Calculated properties

r2SCAN gives Sr2HfFeO6 [Fm-3m] a density ρ of 6.960 g/cm^3.
PBEsol predicts that Nb2Ta2CN3 [Cmmm] has a density ρ of 11.72 g/cm^3, an average nearest-neighbor distance ⟨d_NN⟩ of 2.173 Å, a unit-cell parameter a of 6.238 Å, a b lattice parameter of 8.794 Å, a c-axis lattice parameter of 3.108 Å and a mean bond length between the Ta site and its 6 nearest neighbours of 2.201 Å.
PBE+D3(BJ) gives As2Sb2S3Te3 [C2/m] a density ρ of 5.676 g/cm^3, an average nearest-neighbor distance ⟨d_NN⟩ of 2.653 Å, a unit-cell parameter a of 18.63 Å, a b lattice parameter of 3.981 Å, a c-axis lattice parameter of 6.931 Å and a ∠(a, c) of the conventional cell of 96.88 deg.
PBE gives Ga2PN [R3m] a density ρ of 4.729 g/cm^3, an average nearest-neighbor distance ⟨d_NN⟩ of 2.091 Å, a unit-cell parameter a of 3.562 Å, a c-axis lattice parameter of 17.68 Å and a mean bond length between the N site and its 4 nearest neighbours of 2.093 Å.
PBEsol predicts that Ba2ZrTiO6 [Fm-3m] has a density ρ of 6.264 g/cm^3, an average nearest-neighbor distance ⟨d_NN⟩ of 2.170 Å, a unit-cell parameter a of 8.146 Å and a mean bond length between the Ba site and its 8 nearest neighbours of 2.881 Å.
PBEsol predicts that TiCr4C5 [R-3m] has a density ρ of 6.112 g/cm^3, an average nearest-neighbor distance ⟨d_NN⟩ of 2.031 Å, a unit-cell parameter a of 2.898 Å, a c-axis lattice parameter of 35.41 Å and a mean bond length between the Ti site and its 6 nearest neighbours of 2.108 Å.
PBEsol predicts that ZrTi2CoSi4 [Pmm2] has a density ρ of 5.115 g/cm^3, an average nearest-neighbor distance ⟨d_NN⟩ of 2.444 Å, a unit-cell parameter a of 3.674 Å, a b lattice parameter of 6.871 Å, a c-axis lattice parameter of 4.607 Å and a mean bond length between the Co site and its 6 nearest neighbours of 2.349 Å.
PBEsol gives bcc Fe [Im-3m] (-3.6% uniaxial strain along [001]) a density ρ of 8.674 g/cm^3, an average nearest-neighbor distance ⟨d_NN⟩ of 2.405 Å, a smallest first-neighbour distance of iron of 2.405 Å, a longest Fe–neighbour distance in the first coordination sphere of 2.405 Å and an average transverse strain of 1.233 %. In the lab, unstrained Fe (α, Im-3m) shows a density of 7.87 g/cm³.
PBE gives PbSnTe2 [R-3m] a density ρ of 7.108 g/cm^3, an average nearest-neighbor distance ⟨d_NN⟩ of 3.221 Å, a unit-cell parameter a of 4.576 Å, a c-axis lattice parameter of 22.46 Å and a mean bond length between the Te site and its 6 nearest neighbours of 3.238 Å.
PBE predicts that Ga2AlP3 [I-4m2] has a density ρ of 3.442 g/cm^3 and an average nearest-neighbor distance ⟨d_NN⟩ of 2.382 Å.
PBEsol predicts that GaAl5P6 [Cm] has a density ρ of 2.647 g/cm^3, an average nearest-neighbor distance ⟨d_NN⟩ of 2.366 Å, a unit-cell parameter a of 16.84 Å, a b lattice parameter of 3.866 Å, a c-axis lattice parameter of 7.731 Å and a ∠(a, c) of the conventional cell of 103.3 deg.
PBEsol predicts that Al4As3Bi [P3m1] has a density ρ of 4.507 g/cm^3, an average nearest-neighbor distance ⟨d_NN⟩ of 2.496 Å, a unit-cell parameter a of 4.118 Å, a c-axis lattice parameter of 13.59 Å and a mean bond length between the Bi site and its 4 nearest neighbours of 2.660 Å.
PBEsol predicts that RhCu [Pm-3m] has a density ρ of 10.97 g/cm^3, an average nearest-neighbor distance ⟨d_NN⟩ of 2.539 Å, a unit-cell parameter a of 2.931 Å and a mean bond length between the Rh site and its 8 nearest neighbours of 2.539 Å.
PBEsol gives CSiO4 [Cmmm] a density ρ of 3.879 g/cm^3, an average nearest-neighbor distance ⟨d_NN⟩ of 1.630 Å, a unit-cell parameter a of 5.959 Å, a c-axis lattice parameter of 2.425 Å and a mean bond length between the C site and its 6 nearest neighbours of 1.698 Å.
PBE predicts that RhPt2 [Immm] has a density ρ of 18.09 g/cm^3, an average nearest-neighbor distance ⟨d_NN⟩ of 2.756 Å, a unit-cell parameter a of 2.778 Å, a b lattice parameter of 3.916 Å, a c-axis lattice parameter of 8.321 Å and a mean bond length between the Rh site and its 12 nearest neighbours of 2.772 Å.
PBEsol predicts that CsLiTa2O6 [Pmm2] has a density ρ of 5.575 g/cm^3, an average nearest-neighbor distance ⟨d_NN⟩ of 1.976 Å, a unit-cell parameter a of 3.829 Å, a b lattice parameter of 7.595 Å, a c-axis lattice parameter of 6.121 Å and a mean bond length between the Cs site and its 12 nearest neighbours of 3.351 Å.
PBEsol predicts that Cd2In [I4/mmm] has a density ρ of 8.180 g/cm^3, an average nearest-neighbor distance ⟨d_NN⟩ of 2.873 Å, a unit-cell parameter a of 3.995 Å, a c-axis lattice parameter of 8.639 Å and a mean bond length between the Cd site and its 14 nearest neighbours of 3.365 Å.
r2SCAN gives antiperovskite Y3InC a density ρ of 5.493 g/cm^3, an average nearest-neighbor distance ⟨d_NN⟩ of 2.663 Å, a unit-cell parameter a of 4.918 Å and a mean bond length between the In site and its 12 nearest neighbours of 3.478 Å. Experiment gives it a = 4.902 Å (single crystal, single-crystal diffraction).
PBEsol gives Cu4SnAs [P4mm] a density ρ of 8.454 g/cm^3, an average nearest-neighbor distance ⟨d_NN⟩ of 2.517 Å, a unit-cell parameter a of 3.817 Å, a c-axis lattice parameter of 6.038 Å and a mean bond length between the Sn site and its 9 nearest neighbours of 2.683 Å.
LDA gives α-quartz germania [P3_121] a density ρ of 4.476 g/cm^3, a unit-cell parameter a of 4.889 Å and a c-axis lattice parameter of 5.626 Å. Experiment gives it a density of 4.25 g/cm³ (hexagonal, 298 K) and a = 4.972, c = 5.648 Å (quartz type).
PBE gives ω-niobium a density ρ of 8.367 g/cm^3, an average nearest-neighbor distance ⟨d_NN⟩ of 2.674 Å, a unit-cell parameter a of 4.888 Å, a c-axis lattice parameter of 2.674 Å and a Nb-site bond distance averaged over the first neighbor shell of 2.998 Å. Measurements on Nb (cubic, Im-3m) find a density of 8.57 g/cm³ (298 K).
LDA gives TiRe [Cmmm] a density ρ of 13.41 g/cm^3, an average nearest-neighbor distance ⟨d_NN⟩ of 2.607 Å, a unit-cell parameter a of 3.049 Å, a b lattice parameter of 4.494 Å, a c-axis lattice parameter of 4.231 Å and a mean bond length between the Re site and its 8 nearest neighbours of 2.661 Å.
r2SCAN gives Cd3ZnPbSeTe4 [C222] a density ρ of 5.736 g/cm^3, an average nearest-neighbor distance ⟨d_NN⟩ of 2.743 Å, a unit-cell parameter a of 6.605 Å, a b lattice parameter of 31.76 Å, a c-axis lattice parameter of 6.621 Å and a mean bond length between the Pb site and its 4 nearest neighbours of 3.091 Å.
PBE gives KNbSe3 [R3m] a density ρ of 4.359 g/cm^3, an average nearest-neighbor distance ⟨d_NN⟩ of 2.648 Å, a unit-cell parameter a of 7.266 Å, a c-axis lattice parameter of 9.221 Å and a Se-site bond distance averaged over the first neighbor shell of 2.402 Å.
PBE predicts that NbAlN [P4/nmm] has a density ρ of 5.613 g/cm^3, an average nearest-neighbor distance ⟨d_NN⟩ of 2.289 Å, a unit-cell parameter a of 2.967 Å, a c-axis lattice parameter of 8.998 Å and a mean bond length between the Nb site and its 5 nearest neighbours of 2.177 Å.
rev-vdW-DF2 gives AgGaCl2Br2 [C2/m] a density ρ of 4.593 g/cm^3, an average nearest-neighbor distance ⟨d_NN⟩ of 2.531 Å, a unit-cell parameter a of 11.96 Å, a b lattice parameter of 3.674 Å, a c-axis lattice parameter of 6.913 Å and a ∠(a, c) of the conventional cell of 103.5 deg.
PBE predicts that hcp rubidium has a density ρ of 1.553 g/cm^3, an average nearest-neighbor distance ⟨d_NN⟩ of 5.047 Å, a unit-cell parameter a of 5.065 Å, a c-axis lattice parameter of 8.227 Å and a closest interatomic contact involving rubidium of 5.047 Å. Measurements on Rb (cubic, Im-3m) find a density of 1.53 g/cm³.
PBEsol predicts that NaCl-type rubidium bromide has a density ρ of 3.421 g/cm^3, an average nearest-neighbor distance ⟨d_NN⟩ of 3.424 Å, a unit-cell parameter a of 6.848 Å and a mean bond length between the Br site and its 6 nearest neighbours of 3.424 Å. When RbBr (Fm-3m) is measured, the density is 3.36 g/cm³ and a = 6.85 Å (rock-salt, 298 K).
PBE predicts that ordered Sn0.5Ge2.5N4 [F-43m] (-0.8% uniaxial strain along [001]) has a density ρ of 6.519 g/cm^3, an average nearest-neighbor distance ⟨d_NN⟩ of 1.981 Å, a smallest first-neighbour distance of tin of 2.036 Å, a longest Sn–neighbour distance in the first coordination sphere of 2.036 Å and an average transverse strain of 0.267 %.
PBE gives YGaAlN3 [P21] a density ρ of 4.810 g/cm^3 and an average nearest-neighbor distance ⟨d_NN⟩ of 1.973 Å.
PBEsol predicts that Nb4Zn3Al6Si3 [Pmm2] has a density ρ of 5.633 g/cm^3, an average nearest-neighbor distance ⟨d_NN⟩ of 2.622 Å, a unit-cell parameter a of 3.703 Å, a b lattice parameter of 7.460 Å, a c-axis lattice parameter of 8.686 Å and a mean bond length between the Al site and its 12 nearest neighbours of 2.788 Å.
PBE predicts that Fe6GaBi [P-6m2] (spins alternating (0001) planes) has a density ρ of 9.435 g/cm^3 and an average nearest-neighbor distance ⟨d_NN⟩ of 2.530 Å.